DFT results

Zr₂TiGa₂ in P4/mbm, #127 by DFT-r2SCAN -> volume 19.0 Å³/atom
PbAl₃(BO₃)₄ in R32, #155 by DFT-r2SCAN -> volume 9.2 Å³/atom
Bi₁₂FeO₂₀ in I222, #23 by r2SCAN+U -> volume 16.1 Å³/atom
Rb₂PuO₂Cl₄ in C2/m, #12 by r2SCAN+rVV10 -> volume 25.6 Å³/atom; vs experimental value: volume = 26.12 Å³/atom (100 K, diffraction)